Ta<sub>2</sub>O<sub>5</sub> (space group Pmmn) was studied in r²SCAN, where its density equals 7.558 g/cm³, its mean distance to the nearest neighbour equals 1.917 Å, its lattice constant a equals 3.844 Å, its lattice constant b equals 13.04 Å, its lattice constant c equals 3.874 Å and its mean distance from the Ta site to its 5 nearest neighbours equals 1.952 Å. When Ta2O5 (phase not stated) is measured, the density is 8.2 g/cm³ (given as specific gravity).

Ag2Cu2In3Sn (space group Pmm2) was studied in PBE, where its density equals 8.255 g/cm³, its mean distance to the nearest neighbour equals 2.736 Å, its lattice constant a equals 3.591 Å, its lattice constant b equals 4.332 Å, its lattice constant c equals 10.42 Å and its mean distance from the Ag site to its 9 nearest neighbours equals 2.963 Å.

Within PBE, HgMnTe<sub>2</sub> (space group R3m) (remark: not the ground state) is found to have a density of 6.198 g/cm³, a mean distance to the nearest neighbour of 2.771 Å, a lattice constant a of 4.618 Å, a lattice constant c of 22.23 Å and a mean distance from the Hg site to its 4 nearest neighbours of 2.868 Å.

ordered AlTe<sub>0.5</sub>Se<sub>0.5</sub> (space group R3m) was studied in PBE+D3(BJ), where its density equals 3.951 g/cm³, its mean distance to the nearest neighbour equals 2.549 Å, its lattice constant a equals 3.902 Å, its lattice constant c equals 24.91 Å and its mean distance from the Al site to its 4 nearest neighbours equals 2.565 Å.

Within r²SCAN, L12 TiAl3 (space group Pm-3m) is found to have a density of 3.461 g/cm³, a mean distance to the nearest neighbour of 2.796 Å, a lattice constant a of 3.954 Å and a shortest distance from Al to another atom of 2.796 Å. As measured, it has a = 3.967 Å (metastable L1_2, AuCu3 type, made by mechanical alloying). As measured, TiAl3 (I4/mmm) has a density of 3.36 g/cm³.

ZrTa<sub>5</sub>CN<sub>5</sub> (space group P3m1) was studied in r²SCAN, where its density equals 13.63 g/cm³, its mean distance to the nearest neighbour equals 2.200 Å, its lattice constant a equals 3.006 Å, its lattice constant c equals 16.78 Å and its mean distance from the Ta site to its 6 nearest neighbours equals 2.218 Å.

Within PBE, Al<sub>3</sub>As<sub>2</sub>Sb (space group Cm) is found to have a density of 3.797 g/cm³, a mean distance to the nearest neighbour of 2.517 Å, a lattice constant a of 21.66 Å, a lattice constant b of 4.175 Å, a lattice constant c of 7.230 Å and a β of the conventional cell of 109.4 °.

Within PBE+D3(BJ), ScB<sub>2</sub>As<sub>3</sub> (space group P-6m2) is found to have a density of 4.947 g/cm³, a mean distance to the nearest neighbour of 2.228 Å, a lattice constant a of 3.438 Å, a lattice constant c of 19.11 Å and a mean distance from the Sc site to its first shell of neighbours of 2.726 Å.

Within PBE, W<sub>5</sub>Nb (space group Cmmm) is found to have a density of 17.08 g/cm³, a mean distance to the nearest neighbour of 2.750 Å, a lattice constant a of 3.196 Å, a lattice constant b of 4.522 Å, a lattice constant c of 13.62 Å and a mean distance from the Nb site to its 8 nearest neighbours of 2.798 Å.

Within PBE, FePtNi<sub>2</sub> (space group P4mm) is found to have a density of 12.25 g/cm³, a mean distance to the nearest neighbour of 2.539 Å, a lattice constant a of 2.649 Å, a lattice constant c of 7.116 Å and a mean distance from the Fe site to its 12 nearest neighbours of 2.609 Å.

CaZrNi<sub>6</sub>B (space group P4mm) was studied in PBEsol, where its density equals 7.338 g/cm³, its mean distance to the nearest neighbour equals 2.312 Å, its lattice constant a equals 3.729 Å, its lattice constant c equals 8.042 Å and its mean distance from the Ni site to its first shell of neighbours equals 2.558 Å.

Within PBE, Zr<sub>2</sub>Cd (space group I4/mmm) is found to have a density of 7.281 g/cm³, a mean distance to the nearest neighbour of 3.092 Å, a lattice constant a of 3.092 Å, a lattice constant c of 14.07 Å and a mean distance from the Zr site to its 12 nearest neighbours of 3.159 Å.

ordered Si<sub>0.5</sub>Sn<sub>0.5</sub> (space group P6<sub>3</sub>mc) was studied in PBE, where its density equals 4.365 g/cm³, its mean distance to the nearest neighbour equals 2.624 Å, its lattice constant a equals 4.279 Å, its lattice constant c equals 7.042 Å and its shortest distance from Sn to another atom equals 2.624 Å.

CaMg2As2 (space group P-3m1) was studied in PBE, where its density equals 3.340 g/cm³, its mean distance to the nearest neighbour equals 2.749 Å, its lattice constant a equals 4.378 Å, its lattice constant c equals 7.146 Å and its mean distance from the As site to its 7 nearest neighbours equals 2.859 Å. In experiments on it, the density is 3.4 g/cm³ (Al2CaSi2 type, X-ray density) and a = 4.34, c = 7.13 Å (Al2CaSi2 type, X-ray diffraction).

Within PBE, C40 VSi<sub>2</sub> (space group P6<sub>4</sub>22) is found to have a density of 4.642 g/cm³, a mean distance to the nearest neighbour of 2.489 Å, a lattice constant a of 4.567 Å, a lattice constant c of 6.363 Å and a mean distance from the V site to its 10 nearest neighbours of 2.584 Å. Experimentally, it has a density of 4.627 g/cm³ (X-ray) and a = 4.56, c = 6.36 Å (C40).

Co8Sb3As (space group P4mm) was studied in PBEsol, where its density equals 9.448 g/cm³, its mean distance to the nearest neighbour equals 2.445 Å, its lattice constant a equals 3.684 Å, its lattice constant c equals 11.81 Å and its mean distance from the Co site to its first shell of neighbours equals 2.547 Å.

rock-salt ScS (space group Fm-3m) was studied in PBE, where its density equals 3.602 g/cm³, its mean distance to the nearest neighbour equals 2.609 Å, its lattice constant a equals 5.217 Å and its mean distance from the Sc site to its 6 nearest neighbours equals 2.609 Å. In the lab, it shows a density of 3.66 g/cm³ (NaCl type, 298 K) and a = 5.19 Å (NaCl type, 298 K).

Within PBEsol, Sn2CGe (space group R3m) is found to have a density of 6.801 g/cm³, a mean distance to the nearest neighbour of 2.240 Å, a lattice constant a of 3.223 Å, a lattice constant c of 26.21 Å and a mean distance from the Sn site to its first shell of neighbours of 2.941 Å.

Within PBE, Li<sub>4</sub>WO<sub>4</sub> (space group I4/m) is found to have a density of 4.822 g/cm³, a mean distance to the nearest neighbour of 1.924 Å, a lattice constant a of 7.736 Å, a lattice constant c of 3.172 Å and a mean distance from the W site to its 4 nearest neighbours of 1.936 Å.

Within PBEsol, ZrSiC<sub>2</sub> (space group R3m) is found to have a density of 4.528 g/cm³, a mean distance to the nearest neighbour of 1.970 Å, a lattice constant a of 3.285 Å, a lattice constant c of 16.87 Å and a mean distance from the Zr site to its 4 nearest neighbours of 2.143 Å.

Within PBEsol, ordered Si<sub>0.25</sub>Sn<sub>0.25</sub>Ge<sub>0.5</sub>O<sub>2</sub> (space group Cmmm) is found to have a density of 6.010 g/cm³, a mean distance to the nearest neighbour of 1.861 Å, a lattice constant a of 6.235 Å, a lattice constant b of 6.347 Å, a lattice constant c of 5.866 Å and a mean distance from the Si site to its 6 nearest neighbours of 1.815 Å.

Within rVV10, GeNb<sub>3</sub>C<sub>3</sub>Sn (space group P3m1) is found to have a density of 5.917 g/cm³, a mean distance to the nearest neighbour of 2.203 Å, a lattice constant a of 3.389 Å, a lattice constant c of 14.28 Å and a mean distance from the Nb site to its first shell of neighbours of 2.090 Å.

Within PBEsol, omeiite (OsAs<sub>2</sub>) is found to have a density of 11.20 g/cm³, a mean distance to the nearest neighbour of 2.439 Å, a lattice constant a of 5.421 Å, a lattice constant b of 6.187 Å, a lattice constant c of 3.007 Å and a mean distance from the As site to its 6 nearest neighbours of 2.651 Å. Experimentally, it has a density of 11.2 g/cm³ (omeiite, 298 K, calculated from cell of natural mineral, about 14% Ru on Os site, X-ray cell) and a = 5.406, b = 6.175, c = 2.994 Å (298 K, diffraction, on the paper's own axes).

Within PBE, IrNi<sub>3</sub>Si<sub>8</sub> (space group R-3m) is found to have a density of 5.859 g/cm³, a mean distance to the nearest neighbour of 2.364 Å, a lattice constant a of 3.905 Å, a lattice constant c of 38.17 Å and a mean distance from the Ir site to its 8 nearest neighbours of 2.444 Å.

Within PBEsol, ErGa<sub>2</sub> (space group P6/mmm) is found to have a density of 8.735 g/cm³, a mean distance to the nearest neighbour of 2.705 Å, a lattice constant a of 4.362 Å, a lattice constant c of 3.538 Å and a mean distance from the Er site to its 12 nearest neighbours of 3.078 Å. In the lab, ErGa2 (P6/mmm) shows a = 4.18, c = 4.016 Å (diffraction).

HgGaSeTe (space group C2) was studied in PBE, where its density equals 5.062 g/cm³, its mean distance to the nearest neighbour equals 2.602 Å, its lattice constant a equals 9.866 Å, its lattice constant b equals 12.15 Å, its lattice constant c equals 6.885 Å and its β of the conventional cell equals 130.7 °.

Within PBEsol, HfZr<sub>2</sub>N<sub>3</sub> (space group P-3m1) is found to have a density of 9.582 g/cm³, a mean distance to the nearest neighbour of 2.253 Å, a lattice constant a of 3.203 Å, a lattice constant c of 7.859 Å and a mean distance from the Zr site to its 6 nearest neighbours of 2.277 Å.

Within PBEsol, ZnFe2S4 (space group Fd-3m) is found to have a density of 4.692 g/cm³, a mean distance to the nearest neighbour of 2.261 Å, a lattice constant a of 9.526 Å and a mean distance from the Fe site to its 6 nearest neighbours of 2.255 Å.

Within PBEsol, CaMgMnO4 (space group Fmm2) is found to have a density of 4.071 g/cm³, a mean distance to the nearest neighbour of 1.920 Å, a lattice constant a of 5.138 Å, a lattice constant b of 5.138 Å, a lattice constant c of 11.33 Å and a mean distance from the Mg site to its first shell of neighbours of 2.013 Å.

Within rev-vdW-DF2, Ge2BiSbS5 (space group R3m) is found to have a density of 5.005 g/cm³, a mean distance to the nearest neighbour of 2.644 Å, a lattice constant a of 3.866 Å, a lattice constant c of 48.92 Å and a mean distance from the S site to its first shell of neighbours of 2.771 Å.

GaAl2Sb3 (space group I-4m2) was studied in PBEsol, where its density equals 4.650 g/cm³, its mean distance to the nearest neighbour equals 2.662 Å, its lattice constant a equals 4.356 Å, its lattice constant c equals 18.41 Å and its mean distance from the Sb site to its 4 nearest neighbours equals 2.664 Å.

In2BAs3 (space group P3m1) was studied in PBE, where its density equals 5.303 g/cm³, its mean distance to the nearest neighbour equals 2.387 Å, its lattice constant a equals 4.067 Å, its lattice constant c equals 10.17 Å and its mean distance from the In site to its 4 nearest neighbours equals 2.607 Å.